Q: What does r²SCAN give for Cd3Ta (Pm-3m, No. 221)?
A: The density of electronic states g(E) within roughly 0.2 eV on either side of the Fermi level is 0.351 states/eV per atom and the ⟨v_F⟩ is 5.603 10⁵ m/s.

Task: estimate the r2SCAN+rVV10 result for HfPtS2Te2 (Pm, No. 6).
Answer: density of electronic states g(E) within roughly 0.2 eV on either side of the Fermi level 0.127 states/eV per atom

Experimentally, AlAs (F-43m) has a highest zone-centre phonon of 363 cm⁻¹ (zinc blende, Raman).
Task: estimate the GGA-PBEsol result for AlAs (remark: without LO-TO splitting).
Answer: highest phonon wavenumber at q = 0 (without LO–TO splitting) 353 cm-1

Q: What does GGA-PBE give for Al4Co6TaTi (Pmm2, No. 25) (under biaxial strain of -1.5% in the (001) plane, other dimensions fixed)?
A: The density of electronic states g(E) within roughly 0.4 eV on either side of the Fermi level is 0.530 states/eV per atom, the DOS spin polarization near E_F is 27.33 %, the highest spin magnetic moment among all atomic sites is 0.601 Bohr magnetons, the strain energy per atom is 7.337 meV/atom and the mean in-plane stress σ_∥ (positive = tensile) is -6.366 GPa.